Calculated properties

| crystal | space group | system | method | remark | result | experiment |
|---|---|---|---|---|---|---|
| BaSr2In3 (101) surface | P4/mmm | 7.7 Å thin film | HSE12s | - | calculated band gap 0.0 eV | - |
| Ti8Ta2C5 | P-1 | neutral Ti vacancy (site 2 of 4), 30-atom cell | r2SCAN meta-GGA | - | average displacement of first-nearest-neighbor atoms away from the defect site 0.060 angstrom; largest displacement magnitude among host-lattice atoms 0.090 angstrom | - |
| InVSe2 | P-6m2 | - | PET-OMAD-S (machine-learned potential) | - | E_form -0.6 eV/atom | - |
| Ti4AuGaC2 | P-6m2 | - | DFT-LDA | doubtful: the average over energy may be far from the value at the Fermi level itself, and can even change the other way | mean density of states in a window of roughly ±0.4 eV centred on EF 0.599 states/eV per atom | - |
| RbLaMo2O8 | P4/nnc | point defect V_O^{×}, 24-atom supercell, elemental reference states | DFT (PBEsol) | - | energy of formation 5.1 eV | - |
| Zn3SSeTe | Imm2 | point defect V_S^{×}, 30-atom supercell | DFT (PBEsol) | - | calculated largest energy gap near the Fermi level 1.407 eV; calculated energy gap between occupied and unoccupied states 1.407 eV | - |
| ZrTi2TaN4 | P2/m | point defect C_N (next to 2 Ta, 3 Ti and 1 Zr), 1/16 substitution | r2SCAN meta-GGA | - | substitution energy 1.0 eV | - |
| YI3 | R-3 | 2D sheet, layer count 2 | r2SCAN+rVV10 | - | ionisation energy 6.9 eV | - |
| Ba2Nb5O9 | P4/mmm | point defect N_O (site 4 of 4), 1/18 substitution | r2SCAN meta-GGA | - | mean density of states in a window of roughly ±0.4 eV centred on EF 0.185 states/eV per atom | - |
| In6P2As3Sb | P-4m2 | - | r2SCAN meta-GGA | - | cell parameter a 4.329 angstrom; lattice constant c 18.30 angstrom | - |
| La2Pd6P (0001) surface | R-3m | 11.3 Å thin film | MACE-MPA-0 (machine-learned potential) | - | specific surface energy 1.0 J/m² | - |
| Pd5HgSe | P4/mmm | - | r2SCAN meta-GGA | - | volume 17 Å^3/atom | - |
| Ti3Mo2Al | P4/mmm | - | EAM (force field) | doubtful: it relaxed to a cell whose proportions differ from the given one's by over 8% | wavenumber of the lowest-lying optical phonon at the Brillouin zone centre (negative if imaginary) 107.8 cm^-1 | - |
| AgIn5Se8 | P-42m | - | r2SCAN meta-GGA | - | cell parameter a 5.839 angstrom; lattice constant c 11.95 angstrom; density 5.353 g/cm3; mean NN distance 2.591 angstrom; In–neighbour distance averaged over the 4 closest atoms 2.617 angstrom | a = 5.773, c = 11.584 Å (tetragonal P-42m, single crystal, 293 K, single-crystal XRD) |
| RbCdIrCl6 | P312 | - | r2SCAN+rVV10 | doubtful | CBM effective mass 4.25 m_e | - |
| EuAu2Ge2 | I4/mmm | - | DFT (PBEsol) | - | E_form -0.6 eV/atom | - |
| SrCa3Zn | Cm | - | r2SCAN meta-GGA | - | cell parameter a 13.59 angstrom; b-axis length 4.213 angstrom; lattice constant c 14.61 angstrom | - |
| Fe2Co2Al7 | C2/m | (010) surface, 3.7 Å film | EAM (force field) | - | specific surface energy 1.5 J/m² | - |
| MgCu2Zn4 (10-11) surface | R-3m | 10.8 Å thin film | HSE06 hybrid DFT | doubtful: the cells may differ in a second way, such as a distortion that only some of them made, so their differences needn't come from the stated change | E_vac − EF 4.2 eV | - |
| Zn2GeO4 | R-3 | - | r2SCAN+D3(BJ) | - | ε∞ (isotropic average) 3.292; polarization-averaged long-wavelength refractive index 1.814; optical birefringence (extraordinary minus ordinary) 0.035 | refractive index = 1.802 (at 589 nm, greatest principal value) |
| MgHf4InN2 | P-6m2 | point defect Hf_In^{×}, 32-atom supercell, elemental reference states | DFT-LDA | doubtful: it includes the strain energy of another functional's geometry | energy of formation 1.0 eV | - |
| B2 CoAl | - | - | BLYP | - | mean density of states in a window of roughly ±0.4 eV centred on EF 0.559 states/eV per atom | - |
| Cs2IrCl4Br2 | I4/mmm | - | r2SCAN+SOC | doubtful | calculated band gap 0.2 eV | - |
| TiNbCN (001) surface | C2/m | 15.5 Å thin film | HSE06 hybrid DFT | doubtful: it includes the strain energy of another functional's geometry | specific surface energy 1.8 J/m² | - |